Simulation summary

Within PBEsol, PtAs2 (space group C2/c) is found to have a ΔEf of -0.3 eV/atom. In experiments on PtAs2 (Pa-3), the formation enthalpy is -176 kJ/mol (give or take 0.051, at 298 K, from decomposition pressures by torsion effusion).
Within PBEsol, C3Si7 (space group R3m) is found to have a ΔEf of 0.3 eV/atom.
Within HSE06, LaInSi (space group P63/mmc) is found to have a ΔEf of -0.6 eV/atom.
Within OFR2, MgYZn2Al (space group I-4m2) is found to have a ΔEf of -0.3 eV/atom.
In2GaN2As (space group P3m1) was studied in HSE06, where its ΔEf equals 0.0 eV/atom.
Within r²SCAN, Pb2IrRhN2 (space group Pmmm) is found to have a ΔEf of 0.4 eV/atom.
ScAgSi (space group P-6m2) was studied in MACE-MPA-0 (machine-learned potential), where its ΔEf equals -0.4 eV/atom.
Within OFR2, Ti3RePt2 (space group P4/mmm) is found to have a ΔEf of -0.8 eV/atom.
Within r²SCAN, TlHSiF6 (space group P1) (remark: doubtful: it includes the strain energy of another functional's geometry) is found to have a ΔEf of -2.7 eV/atom.
Within PET-MAD-S 1.6 (machine-learned potential), ScAg2Ga2 (space group I4/mmm) is found to have a ΔEf of -0.3 eV/atom.
Within r²SCAN, Sc2SeS2 (space group Fdd2) is found to have a ΔEf of -2.1 eV/atom.
Within PET-OMat-S (machine-learned potential), IrNiSi4 (space group P4/mmm) is found to have a ΔEf of -0.4 eV/atom.
CaBi2S4 (space group R-3m) was studied in r²SCAN+rVV10+SOC, where its ΔEf equals -1.0 eV/atom.
Within MACE-MPA-0 (machine-learned potential), RbAuSeO2 (space group C2/c) (remark: doubtful: it relaxed to a cell whose proportions differ from the given one's by over 8%) is found to have a ΔEf of -0.8 eV/atom.
Within LDA, CuZnCl3 (space group Cmc21) (remark: doubtful: it includes the strain energy of another functional's geometry) is found to have a ΔEf of -0.9 eV/atom.
Within SOGGA, Ag2PbTe3 (space group Imm2) is found to have a ΔEf of 0.0 eV/atom.
Within r²SCAN, IrB2 (space group Pmmn) is found to have a ΔEf of -0.1 eV/atom.
Ga2AlN2As (space group P3m1) was studied in WC (remark: doubtful: it includes the strain energy of another functional's geometry), where its ΔEf equals -0.4 eV/atom.
Within MS1, HgPb4S5 (space group R-3m) (remark: doubtful: it includes the strain energy of another functional's geometry) is found to have a ΔEf of -0.4 eV/atom.
ZrSn3S4Se4 (space group P3m1) was studied in r²SCAN+D3(BJ), where its ΔEf equals -0.8 eV/atom.
Within PBEsol, Sr5CaGa4As8 (space group C2) is found to have a ΔEf of -0.9 eV/atom.
AuIn3P2Te2 (space group P-4m2) was studied in GAM, where its ΔEf equals -0.1 eV/atom.
Au2ZnSiS4 (space group I-4) was studied in PBEsol+D3(BJ), where its ΔEf equals -0.4 eV/atom.
Li6SbAs (space group P4/mmm) (1 + 1 superlattice) was studied in r²SCAN, where its ΔEf equals -0.8 eV/atom.